DFT results

tetragonal Al4P2AsSb (I-4, no. 82) / PET-OMat-S (machine-learned potential) / Hill-averaged shear modulus GH: 38.80 GPa / E_VRH: 97.93 GPa / elastic tensor component C11: 104.2 GPa / elastic tensor component C12: 50.03 GPa / elastic tensor component C13: 51.54 GPa / elastic tensor component C33: 102.4 GPa
Al2SSe2 (Imm2) / DFT-PBEsol (remark: without LO-TO splitting) / top zone-centre optical mode: 477 1/cm
trigonal AgCo2Ru (P3m1, no. 156) / DFT-r2SCAN / magnetization M: 0.9 μB/atom
LaY3O6 (R3) / vdW-DF-C09 (remark: doubtful: it includes the strain energy of another functional's geometry) / E_f: -3.8 eV per atom
orthorhombic VHfB4 (Pmma, no. 51), periodic 2/2 multilayer / DFT-PBEsol / θD from the mean sound velocity: 818.6 K
L12 CrPd3 (Pm-3m), +4.5% shear strain between [110] and [001] / DFT-HSE06 (remark: not the ground state) / average DOS within approximately ±0.2 eV of the Fermi level: 0.628 states/eV per atom / DOS spin polarization near EF: 47.07 % / largest on-site spin moment: 3.684 μ_B / E(ε) − E(0): -17.18 meV/atom / shearing stress: 3.671 GPa
monoclinic ZnN2F2 (C2/m, no. 12) / HSE06+D3(BJ) / K0: 24 GPa
monoclinic AlY2Si2 (C2/m, no. 12) / r²SCAN+D3(BJ) / volume per atom: 20 Å3/atom; vs experiment: AlY2Si2 (Immm): volume 20.17 Å³/atom (diffraction)
Mg2Y6Ga3Si (I4mm), -2.4% biaxial strain in the (001) plane / DFT-r2SCAN (remark: without LO-TO splitting) / top zone-centre optical mode: 245 1/cm
tetragonal germanium disulphide (I-42d, no. 122) / DFT-HSE06 / calculated bandgap energy: 3.6 eV; vs experiment: GeS2 (amorphous): optical gap 3.07 eV (298 K, Tauc gap)
monoclinic Y6Sb3Te2Se (C2/m, no. 12) / DFT-PBEsol / E_f: -1.4 eV per atom
hexagonal InMg3 (P63/mmc, no. 194) / DFT-HSE06 / average DOS within approximately ±0.2 eV of the Fermi level: 0.413 states/eV per atom